r2SCAN gives Li4SrAs2 in R-3m a m_e* of 0.41 m₀. SevenNet-0 (machine-learned potential) gives Ga2Al3N3P2 in R3m a cell volume per atom of 14.3 A^3/atom. MACE-MPA-0 (machine-learned potential) predicts that AgZn3InTe5 in P1 has a Hill shear modulus of 16.84 GPa, a VRH Young's modulus of 44.54 GPa, a Poisson's ratio (Voigt–Reuss–Hill average) of 0.323, a longitudinal wave velocity of the polycrystalline aggregate of 3.416 km/s, a polycrystalline shear wave velocity of 1.748 km/s and a Θ_D (elastic) of 183.9 K. r2SCAN predicts that MgZn2S2Te in P3m1 has a theoretical density of 4.078 g cm⁻³, a nearest-neighbor distance averaged over all atoms of 2.426 Å, an a-axis lattice constant of 4.060 Å, a unit-cell edge length c of 9.894 Å and a Mg-site bond length averaged over the 4 nearest neighbours of 2.460 Å. CHGNet 0.3.0+D3(BJ) (machine-learned potential) predicts that SrBi2O4 in R-3m has a wavenumber of the lowest-lying optical phonon at the Brillouin zone centre (negative if imaginary) of 39.67 cm^-1. TPSS predicts that RbMgBi in P4/nmm (-0.75% equibiaxial strain in (110)) has a calculated lowest direct bandgap of 0.549 eV. AM05 predicts that CrAsSiO in P4/nmm (remark: doubtful) has a density of states N(E) averaged over approximately E_F ± 0.2 eV of 0.297 states/eV per atom. PBEsol gives CsBaF3 in R3c a wavenumber of the lowest-lying optical phonon at the Brillouin zone centre (negative if imaginary) of 51.73 cm^-1, an average electronic part of the relative permittivity of 2.291, a n_∞ (orientational average) of 1.513 and an extraordinary minus ordinary refractive index of -0.009. PBEsol predicts that Ta2W2Mo in I4mm has a basal-plane ρλ of 7.425 10⁻¹⁶ Ω m², a product of resistivity and electron mean free path along the c direction of 10.31 10⁻¹⁶ Ω m², a Poisson's ratio (Voigt–Reuss–Hill average) of 0.320, a longitudinal wave velocity of the polycrystalline aggregate of 4.968 km/s, a polycrystalline shear wave velocity of 2.559 km/s and a Θ_D (elastic) of 336.7 K. PET-MAD-S 1.6 (machine-learned potential) predicts that ordered Si0.5Ge0.5 in P21 (uniaxially strained by -2% along [100]) has a cell volume per atom of 19.2 A^3/atom. r2SCAN+SOC gives AlTiPt6 in P4/mmm a cell volume per atom of 14.8 A^3/atom. PBEsol predicts that Ni2CuAl3 in Cmmm has a density of states N(E) averaged over approximately E_F ± 0.2 eV of 0.272 states/eV per atom, a Hill shear modulus of 70.25 GPa, a VRH Young's modulus of 183.9 GPa, a Poisson's ratio (Voigt–Reuss–Hill average) of 0.309, a longitudinal wave velocity of the polycrystalline aggregate of 6.502 km/s and a polycrystalline shear wave velocity of 3.419 km/s. MS0 predicts that ZrSnTe in P4/nmm has a cell volume per atom of 24.0 A^3/atom. HSE06 gives cubic antiperovskite Sr3PbO (+2% equibiaxial strain in (110)) a cell volume per atom of 28.5 A^3/atom. When unstrained Sr3PbO (Pm-3m) is measured, the volume is 27.32 Å³/atom (diffraction). r2SCAN gives SrCu3O4 in Cmmm a cell volume per atom of 13.3 A^3/atom. SevenNet-0 (machine-learned potential) predicts that Zr2Pd3Ag in P4mm has a cell volume per atom of 18.0 A^3/atom. PET-OMat-S+D3(BJ) (machine-learned potential) predicts that Ga4AlPAs4 in R3m has a Hill shear modulus of 40.75 GPa, a VRH Young's modulus of 102.4 GPa, a C11 of 131.9 GPa, a C12 of 42.54 GPa, a C13 of 34.58 GPa and a C33 of 141.8 GPa. TASK gives Ga2B2N3As in Cm a hole effective mass (harmonic mean over directions) of 0.366 m₀. EAM (force field) gives MgTi in Cmme (remark: doubtful: it relaxed to a cell whose proportions differ from the given one's by over 8%) a cell volume per atom of 20.1 A^3/atom. PBEsol predicts that HfNb2N in P4/nmm has a bulk resistivity at room temperature of 33.4 μΩ cm. LDA (VWN) predicts that KNaCu2Se2 in P-3m1 (remark: doubtful: the result may owe much to the strain of another method's geometry) has a calculated energy band gap of 0.00 eV. r2SCAN gives ScAl5N6 in P-4m2 (-1.6% equibiaxial strain in (110)) an a-axis lattice constant of 3.146 Å, a unit-cell edge length c of 13.20 Å, a theoretical density of 3.358 g cm⁻³, a nearest-neighbor distance averaged over all atoms of 1.907 Å, a distance from aluminum to the closest atom in its first coordination shell of 1.892 Å and a distance from aluminum to the furthest atom in its first coordination sphere of 1.896 Å. PBEsol predicts that hexagonal PtPb has a cell volume per atom of 21.9 A^3/atom. Experimentally, it has a volume of 21.49 Å³/atom (diffraction). GAM gives Nb2Ru in P4/mmm a cell volume per atom of 16.7 A^3/atom.